DFT results

Cs3AuTe (P63/mmc), at 2 GPa by PBEsol -> atomic volume 49.0 Å^3/atom
LiAg3 (I4/mmm, #139) by AM05 -> atomic volume 16.2 Å^3/atom
hexagonal diamond elemental silicon (P63/mmc, #194) by PBE -> atomic volume 20.4 Å^3/atom; vs expt.: Si (Fd-3m): volume = 20.02 Å³/atom (300 K, diffraction)
copper monoxide (P42/mmc, #131), external pressure of 2 GPa by CHGNet 0.3.0 (machine-learned potential) -> atomic volume 10.9 Å^3/atom; vs expt.: CuO (C2/c) at ambient pressure: volume = 9.85 Å³/atom (diffraction)
In2Ga3AlN6 (Cm, #8), (001) in-plane biaxial strain of -1.5% by SevenNet-l3i5 (machine-learned potential) -> atomic volume 12.7 Å^3/atom
TlAlO2 (Fd-3m, #227) by RPBE -> atomic volume 17.1 Å^3/atom; vs expt.: TlAlO2 (R-3m): volume = 14.90 Å³/atom (diffraction)
Mo3NbS8 (P-6m2) by LDA -> atomic volume 17.2 Å^3/atom
cesium hexachloroplatinate(IV) (Fm-3m, #225), +0.75% [001] uniaxial strain by SevenNet-l3i5 (machine-learned potential) -> atomic volume 32.7 Å^3/atom; vs expt.: unstrained Cs2PtCl6 (Fm-3m): volume = 29.35 Å³/atom (diffraction)
Ca2OBr2 (Cmmm, #65) by PBE -> atomic volume 24.1 Å^3/atom
Zr2Co2In (P4/mbm, #127) by PET-OMat-S (machine-learned potential) -> atomic volume 17.1 Å^3/atom
TiMo (Cmmm, #65), +2% [001] uniaxial strain by EAM (force field) (remark: doubtful: it relaxed to a cell whose proportions differ from the given one's by over 8%) -> atomic volume 16.7 Å^3/atom
Cr2SnO6 (Aea2, #41) by PBE+U -> atomic volume 10.1 Å^3/atom
ordered SrHf0.5Zr0.5O3 (Fm-3m, #225) by PBE -> atomic volume 14.4 Å^3/atom
HfZr2CN2 (C2/m, #12), (001) in-plane biaxial strain of -0.5% by PET-OMat-S (machine-learned potential) -> atomic volume 12.2 Å^3/atom
IrCuAl6 (P-6m2, #187), external pressure of 10 GPa by revPBE -> atomic volume 14.7 Å^3/atom
NaZn2 (P6/mmm, #191), external pressure of 16 GPa by r2SCAN -> atomic volume 14.3 Å^3/atom
AgCuPdSn (F-43m, #216) by LDA -> atomic volume 15.5 Å^3/atom
ordered Mg0.6Zn0.4O (R-3m, #166) by rigid-ion Morse (force field) -> atomic volume 9.3 Å^3/atom
gadolinium scandium oxide (P3m1, #156) by MACE-MPA-0+D3(BJ) (machine-learned potential) -> atomic volume 12.7 Å^3/atom; vs expt.: GdScO3 (Pnma): volume = 12.47 Å³/atom (diffraction)
BeHfSi (P63/mmc) by WC -> atomic volume 13.9 Å^3/atom
silicon(IV) oxide (P6222, #180) by BKS (force field) -> atomic volume 13.8 Å^3/atom; vs expt.: volume = 13.23 Å³/atom (diffraction)
In3GaSe3S (P3m1) by PBE+D3(BJ) -> atomic volume 27.3 Å^3/atom
ordered W0.375Mo0.625N (C2/m, #12) by PET-OMAD-S (machine-learned potential) (remark: doubtful: the cells may differ in a second way, such as a distortion that only some of them made, so their differences needn't come from the stated change) -> atomic volume 9.9 Å^3/atom
Hf2PbC (P63/mmc) by MACE-MPA-0 (machine-learned potential) -> atomic volume 17.9 Å^3/atom